DFT results

Formula	Symmetry	Case	Method	Remark	Result	observed
PbCdTe2	R-3m	(11-20) surface, 8.7 Å film	DFT-LDA	-	mean distance to the nearest neighbour 2.836 Å; distance between the film's outermost nuclei 7.247 Å; shortest distance between two atoms 2.767 Å	-
rocksalt InN	-	Si dopant on a N site, 25% Si	DFT (PBE)	doubtful	density of states within about 0.4 eV of the Fermi level 0.477 states/eV per atom	-
SnGe2	P3m1, no. 156	Mn dopant on a Sn site (site 2 of 2), 1 in 8	r2SCAN meta-GGA	-	density of states within about 0.4 eV of the Fermi level 0.172 states/eV per atom; spin polarisation near the Fermi level 33.73 %; net spin moment of the cell 3.62 μB; largest spin moment on one atom 3.715 μB	-
HfZrN2	P4/mmm, no. 123	neutral N vacancy (next to 4 Hf and 2 Zr), under +1% of biaxial strain in the (001) plane, 32-atom cell	DFT (PBEsol)	-	mean outward shift of the defect site's first shell of neighbours 0.025 Å; largest shift of a host atom 0.054 Å	-
FeCo2Si6	P-3m1	-	DFT (PBEsol)	-	lattice constant a 3.758 Å; lattice constant c 9.249 Å; density 5.024 g/cm³; mean distance to the nearest neighbour 2.300 Å; shortest distance between two atoms 2.292 Å	-
ZnSiO3(100) surface	C2/m, no. 12	5.9 Å film	PBEsol+D3(BJ)	-	theoretical band gap 2.56 eV	-
HfZrTiN3	P3m1, no. 156	Na dopant on a Zr site, 1 in 4	DFT (PBE)	-	substitution energy 2.07 eV	-
TiSi	-	film, in (100) orientation,, about 7 Å thick, with Zr for the outermost Ti	r2SCAN+rVV10	-	density of states within about 0.2 eV of the Fermi level 0.470 states/eV per atom	-
MgGeO3(100) surface	C2/m, no. 12	18.5 Å film	revPBE	-	theoretical band gap 3.00 eV	bulk MgGeO3 (Pbca): optical gap 5.68 eV (polycrystal, 295 K, diffuse reflectance)
WMoS2Se2	P3m1, no. 156	neutral Mo vacancy, 24-atom cell, from the pure elements	SevenNet-0+D3(BJ) (machine-learned potential)	-	formation energy 4.51 eV	-
wurtzite MgO(11-20) surface	-	9.9 Å film	HSE06+D3(BJ)	-	theoretical smallest direct gap 4.644 eV	bulk MgO (rock-salt, Fm-3m): band gap 7.8 eV (approximate)
Ba2CdAs2(100) surface	Cmc2_1, no. 36	6.8 Å film	DFT (PBEsol)	-	electron affinity 2.80 eV	-
NiAg3(111) surface	Pm-3m, no. 221	4.5 Å film	r2SCAN meta-GGA	-	work function 4.69 eV	-
B1 NaBr	-	-	r2SCAN meta-GGA	-	hole mass (harmonic mean over directions) 1.056 m_e; shear modulus (Hill average) 13.66 GPa; Young's modulus (Hill average) 34.10 GPa; elastic constant C11 48.33 GPa; elastic constant C12 9.68 GPa; elastic constant C44 10.80 GPa	shear modulus 11.58 GPa (NaCl structure, polycrystal, 298 K, Voigt-Reuss-Hill average of single-crystal constants, from single-crystal elastic constants), Young's modulus 29.26 GPa (NaCl structure, polycrystal, 298 K, Voigt-Reuss-Hill average of single-crystal constants, from single-crystal elastic constants), C11 39.7 GPa (NaCl type, single crystal, 298 K), C12 9.7 GPa (rock-salt, single crystal, 293 K), C44 9.9 GPa (295 K)
Ni2GeSi(010) surface	Pmc2_1, no. 26	16.9 Å film	DFT (PBE)	doubtful: it includes the strain energy of another functional's geometry	surface energy 1.92 J/m²	-
2H-AlP(11-20) surface	-	3.9 Å film	PBE+rVV10L	doubtful: it includes the strain energy of another functional's geometry	surface energy 0.81 J/m²	-